BaBeTe2 (P3m1); PET-OMat-S+D3(BJ) (machine-learned potential); elastic stiffness constant C11: 33.60 GPa; elastic stiffness constant C12: 17.62 GPa; elastic stiffness constant C13: 20.95 GPa; elastic stiffness constant C33: 92.22 GPa; elastic stiffness constant C44: -122.7 GPa
Co (cobalt) (Fm-3m); DFT (PBEsol) (remark: doubtful); elastic stiffness constant C11: 333.8 GPa; elastic stiffness constant C12: 196.6 GPa [expt.: C11 = 225 GPa (298 K), C12 = 160 GPa (298 K)]